First-principles data

[PBE0] wurtzite cadmium sulphide (P63mc) (remark: without LO-TO splitting): highest phonon wavenumber at q = 0 (without LO–TO splitting) = 297 1/cm [observed: CdS (F-43m): highest zone-centre phonon = 246 cm⁻¹ (film, 4.1 nm, 100 K, in situ resonant Raman)]